formula & symmetry & case & theory & remark & energy of formation [eV/atom] & observed \\
\hline
ZnSO4 & F-43m & - & DFT-LDA & - & -1.6 & ZnSO4 (Pnma): formation enthalpy -983 kJ/mol, or -1.698 eV/atom (powder, standard thermochemical table) \\
Cd3BeZnSeTe4 & C222 & - & rSCAN & doubtful: it includes the strain energy of another functional's geometry & -0.5 & - \\
LuNi2B2C & I4/mmm & - & DFT-LDA & doubtful: it includes the strain energy of another functional's geometry & -0.6 & - \\
Ca2Zr2Se3Te3 & Amm2 & - & MACE-MPA-0 (machine-learned potential) & doubtful: it includes the strain energy of another functional's geometry & -1.1 & - \\
chalcopyrite LiInTe2 & I-42d & - & GGA-PBEsol & - & -0.6 & - \\
V6AuSi & Pm-3 & - & GGA-PBE & - & -0.2 & - \\
CsAu2Cl3 & Cmcm & - & r2SCAN meta-GGA & - & -0.8 & - \\
Cd3Zn3S5Se & Pmm2 & - & GGA-PBE & doubtful: it includes the strain energy of another functional's geometry & -0.4 & - \\
Ge2As2STe4 & Cm & - & r2SCAN meta-GGA & - & 0.0 & - \\
GaInSb2Te6 & - & sheet & GGA-PBEsol & - & -0.1 & - \\
ordered Sn0.25Ge0.125Si0.625 & P3m1 & - & GGA-PBEsol & - & 0.1 & - \\
HfZrS4 & I41/a & - & PET-OMAD-S (machine-learned potential) & - & -1.4 & - \\
K3Cl2Br & Immm & - & PET-OMat-S+D3(BJ) (machine-learned potential) & - & -2.1 & - \\
MgCdZnSe3 & P3m1 & - & SevenNet-l3i5 (machine-learned potential) & - & -0.8 & - \\
NbTiO4 & P2_1/c & - & SCAN & doubtful: it includes the strain energy of another functional's geometry & -3.1 & - \\
ilmenite-type LiTaO3 & R-3 & - & r2SCAN meta-GGA & doubtful: it includes the strain energy of another functional's geometry & -2.9 & LiTaO3 (hexagonal, R3c): formation enthalpy -1419.2 kJ/mol (298 K) \\
Sr2PbSnO6 & Fm-3m & - & GGA-PBEsol & - & -2.0 & - \\
A15 Nb3Pt & Pm-3n & - & PET-OMAD-S (machine-learned potential) & - & -0.4 & - \\
CsNaCrO3 & Cmcm & - & PBE+U & - & -1.9 & - \\
TiWO5 & I4mm & - & GGA-PBE & doubtful: it includes the strain energy of another functional's geometry & -2.4 & - \\
ordered Zn0.5Hg0.5Se0.5Te0.5 & R3m & - & GGA-PBEsol & - & -0.3 & - \\
B2NP & P3m1 & - & GGA-PBEsol & - & -0.3 & - \\
Mg6LuHf & P-6m2 & - & PET-OMAD-S (machine-learned potential) & - & 0.1 & - \\
Zr4Ta3N7 & C2/m & - & GGA-PBEsol & - & -1.6 & - \\
Fe3Co4Pt5 & Pmmm & - & optB86b-vdW & doubtful: it includes the strain energy of another functional's geometry & -0.1 & - \\
Si4C3Ge & Cm & - & optB88-vdW & - & 0.6 & - \\
AuSn3 & Fm-3m & - & PET-OMAD-S (machine-learned potential) & - & 0.0 & - \\
ZrSiC2 & R3m & - & PET-MAD-S 1.6 (machine-learned potential) & - & 0.0 & - \\
SnC2O6 & C2 & - & SevenNet-0 (machine-learned potential) & - & -1.1 & - \\
Mo2VWS8 & P-6m2 & - & PBE+D3(BJ) & - & -1.0 & - \\
MgHfTa2O8 & P2 & - & GGA-PBE & doubtful: it includes the strain energy of another functional's geometry & -3.1 & - \\
La2BiAlO6 & P-6m2 & - & MACE-MPA-0 (machine-learned potential) & - & -2.8 & - \\